Calculated properties

r2SCAN meta-GGA run on NbW6 (R-3m, #166) finished: V/N = 16.1 Å^3/atom
r2SCAN meta-GGA run on HfAgGa (Amm2) finished: V/N = 17.8 Å^3/atom
PET-OMAD-S (machine-learned potential) run on L12 HfIr3 finished: V/N = 15.1 Å^3/atom; vs experiment: volume = 15.13 Å³/atom (diffraction)
GGA-PBEsol run on Ba2LaZrO6 (C2/m, #12), -2.4% [010] uniaxial strain finished: V/N = 16.2 Å^3/atom
vdW-DF3-opt2 run on BaCu3In (I4mm, #107) finished: V/N = 21.1 Å^3/atom
HSE06 hybrid DFT run on TaWCu2 (Pm, #6) finished: V/N = 14.4 Å^3/atom
PET-OMat-S+D3(BJ) (machine-learned potential) run on AlN (R3m, #160) finished: V/N = 10.4 Å^3/atom; vs experiment: AlN (P63mc): volume = 10.43 Å³/atom (diffraction)
GGA-PBEsol run on Hg2GeSiAs4 (I-42m, #121) finished: V/N = 24.7 Å^3/atom